Simulation summary

rutile WO2 in P42/mnm, (100) surface, 12.5 Å film by PW91 => work function 6.00 eV; vs measured: WO2 (P21/c): work function = 4.95 eV
Cd in I4/mmm, (101) surface, 13.9 Å film by r2SCAN+rVV10 => work function 4.32 eV; vs measured: Cd (phase not stated): work function = 4.08 eV (average of widely scattered measurements)
TiVO4 (titanium vanadium oxide) in Pmn2_1, (100) surface, film thickness 7.4 Å by PBEsol => work function 4.73 eV
HfZr2N3 (hafnium zirconium nitride) in P-3m1, (10-10) surface, film thickness 5.6 Å by r2SCAN => work function 3.76 eV
arsenopyrite-type RuSbTe in P2_1/c, (001) surface, film thickness 12.1 Å by r2SCAN => work function 4.78 eV
lanthanum tritelluride (LaTe3) in Cmcm, two-dimensional structure, 2-layer by PBEsol+D3(BJ) => work function 5.07 eV; vs measured: LaTe3 (Cmcm): work function = 4.7 eV (film, 20 nm, (010) face, Kelvin probe force microscopy immediately after exfoliation)
HfTaN2 (hafnium tantalum nitride) in P-6m2, (11-20) surface, film thickness 6.0 Å by PBE => work function 4.00 eV
TiMoN (titanium molybdenum nitride) in I4_1md, (110) surface, film thickness 4.4 Å by r2SCAN => work function 3.61 eV
HfTiSe4 (hafnium titanium selenide), Se-site Cl (Cl_{Se}) (next to 2 Hf and 1 Ti) in a sheet, 12.5% Cl doping by MS2 (remark: doubtful) => work function 4.95 eV
Al2NP in R-3m, (10-10) surface, film thickness 5.5 Å by PBE+D3(BJ) => work function 4.56 eV
intermetallic Li3Mg2, (110) surface slab, slab thickness of about 9 Å by PBE => work function 3.24 eV
NiAl, (11-20) film, about 8 Å thick ({110} on the underlying cubic axes), with In for the outermost Al by PBEsol => work function 4.06 eV
TaN, (10-10) film, about 7 Å thick by r2SCAN+SOC => work function 4.54 eV
rhodium ditelluride (RhTe2) in Pnnm, (100) surface, film thickness 10.8 Å by PBEsol => work function 4.65 eV
NiAs-type ScTe in P63/mmc, (10-10) surface, 7.0 Å film by PBE => work function 3.75 eV
half-Heusler ScNiSb, (110) surface, film thickness 10.7 Å by BLYP => work function 3.58 eV
Ta2BP in R-3m, (11-20) surface, film thickness 6.7 Å by PBE => work function 4.24 eV
WC-type MoN in P-6m2, (11-20) surface, 5.7 Å film by PBE+rVV10L => work function 4.44 eV; vs measured: MoN (phase not stated): work function = 5.33 eV (capacitor top electrode material)
CSi3 in R3m, (11-20) surface, film thickness 8.5 Å by PBE => work function 4.67 eV
WMoSi4 (tungsten molybdenum silicide) in P4/mmm, (110) surface, film thickness 4.5 Å by LDA => work function 4.65 eV
BaCaSi4 (barium calcium silicide) in C222_1, (110) surface, film thickness 19.5 Å by BLYP => work function 2.40 eV
Fe2SSe in P2_1/m, two-dimensional structure, 1-layer-thick film by rVV10 (remark: doubtful) => work function 4.67 eV
Ga2AlAsSb2 in I-4m2, (100) surface, 5.3 Å film by PBE+D3(BJ) => work function 4.30 eV
TiHfCN in R3m, (11-20) surface, 4.7 Å film by PBEsol => work function 3.56 eV
stannous oxide (SnO), Sn-site Sb (Sb_{Sn}) in a sheet, 5.56% Sb doping by PBEsol => work function 2.76 eV
TaNbW2O8 (tantalum niobium tungsten oxide) in Cmm2, (010) surface, film thickness 10.5 Å by PBEsol => work function 4.45 eV
sodium thallide (NaTl) in Pm-3m, (110) surface, film thickness 10.9 Å by PBE => work function 2.93 eV
titanium (Ti), (11-20) surface slab, ~9 Å thick, outermost Ti replaced by Nb by PBE => work function 3.71 eV
CoPdGeSi in P2_1, (001) surface, film thickness 9.4 Å by PBEsol => work function 4.66 eV
WAlBi in I4mm, (100) surface, 7.0 Å film by PBE => work function 4.11 eV
intermetallic Fe2CoNi in Imm2, (100) surface, film thickness 4.9 Å by r2SCAN => work function 4.24 eV
Na3Bi, (110) film, about 13 Å thick, with Ag for the outermost Na by PBEsol => work function 3.67 eV